CsCaInS3 in Pnma, no. 62
functional: vdW-DF3-opt2
cell volume per atom: 28.4 Å3/atom

K2GeH3 in P3m1, no. 156
functional: r²SCAN
cell volume per atom: 29.5 Å3/atom

W3Tc in Fm-3m
functional: r²SCAN
cell volume per atom: 15.5 Å3/atom

Dy2O2S in P-3m1
functional: r²SCAN
cell volume per atom: 16.3 Å3/atom

InGa2Se4 in P-3m1, no. 164
functional: r²SCAN+rVV10
cell volume per atom: 25.4 Å3/atom

laitakarite (Bi4Se2S)
functional: optB86b-vdW
cell volume per atom: 29.7 Å3/atom

FeF3 in Pm-3m
functional: r²SCAN+U
cell volume per atom: 14.3 Å3/atom
experimental value: FeF3 (R-3c): volume 12.98 Å³/atom (diffraction)

CaMn4O5 in I-4, no. 82
functional: r²SCAN+U
cell volume per atom: 13.9 Å3/atom

ordered Hf0.75Zr0.25O2 in P1, no. 1
functional: r²SCAN
cell volume per atom: 11.6 Å3/atom

Au3Cr7O12 in P-62m, no. 189
functional: r²SCAN+U
cell volume per atom: 11.2 Å3/atom

ordered Hf0.25Ti0.75N in Pm-3m, no. 221
functional: r²SCAN
cell volume per atom: 10.1 Å3/atom

Ag5Au5Ga2Al33N35 in P3m1
functional: r²SCAN
cell volume per atom: 11.4 Å3/atom

Rb6Bi2O in R-3, no. 148
functional: r²SCAN
cell volume per atom: 39.7 Å3/atom

LiMg11HgAu5Al6O24 in P-1, no. 2
functional: r²SCAN+rVV10
cell volume per atom: 10.2 Å3/atom

MnFeCo6 in P4/mmm, no. 123
functional: r²SCAN
cell volume per atom: 11.3 Å3/atom

InSnF6 in R-3, no. 148
functional: r²SCAN
cell volume per atom: 16.7 Å3/atom

Na3BiSe3 in R3c
functional: r²SCAN+rVV10
cell volume per atom: 24.8 Å3/atom

Be6Al4Si8C11N4 in P3m1, no. 156
functional: HSEsol
cell volume per atom: 9.2 Å3/atom

Li3MnF6 in P1, no. 1
functional: r²SCAN+U
cell volume per atom: 9.9 Å3/atom

Ni12B3P in Pm, no. 6
functional: GGA-PBEsol
cell volume per atom: 9.5 Å3/atom

SrPb2SeS2 in Immm
functional: r²SCAN+rVV10
cell volume per atom: 27.6 Å3/atom

LaAg8Al4 in I4/mcm, no. 140
functional: GGA-PBEsol
cell volume per atom: 18.4 Å3/atom

KBiTeSe in R3m, no. 160
functional: r²SCAN+rVV10
cell volume per atom: 33.1 Å3/atom

VIrB in Pnma, no. 62
functional: GGA-PBEsol
cell volume per atom: 11.1 Å3/atom

InSn7As2 in P1, no. 1
functional: r²SCAN+rVV10
cell volume per atom: 33.0 Å3/atom

HfSnSe4 in P2/c, no. 13
functional: r²SCAN+rVV10
cell volume per atom: 26.2 Å3/atom

Pd2Al in Fm-3m, no. 225
functional: GGA-PBEsol
cell volume per atom: 15.8 Å3/atom

BiSb2Te in R3m
functional: r²SCAN+rVV10
cell volume per atom: 31.1 Å3/atom

PtBe2 in Fddd, no. 70
functional: r²SCAN
cell volume per atom: 10.4 Å3/atom

BaPtSe3 in P63/mmc, no. 194
functional: r²SCAN+rVV10
cell volume per atom: 26.3 Å3/atom

Ag3CuO4 in C2/c, no. 15
functional: r²SCAN+U
cell volume per atom: 12.5 Å3/atom

alpha-tellurium(IV) oxide in P41212, no. 92
functional: r²SCAN
cell volume per atom: 15.1 Å3/atom
experimental value: volume 14.70 Å³/atom (diffraction)